At the PBEsol level, Hf2Au (I4/mmm) (remark: without LO-TO splitting) shows a highest zone-center phonon of 168 cm-1.
According to AM05, Na2Cd3Te4 (#215) (remark: without LO-TO splitting) has a highest zone-center phonon of 234 cm-1.
In experiments on unstrained ThTi2O6 (brannerite (monoclinic), C2/m), the highest zone-centre phonon is 765 cm⁻¹ (ceramic, Raman spectroscopy). According to r²SCAN, ThTi2O6 (C2/m) (+3% uniaxial strain along [001], other dimensions held) (remark: without LO-TO splitting) has a highest zone-center phonon of 730 cm-1.
According to MACE-MPA-0+D3(BJ) (machine-learned potential), YAlS3 (#155) (remark: without LO-TO splitting) has a highest zone-center phonon of 364 cm-1.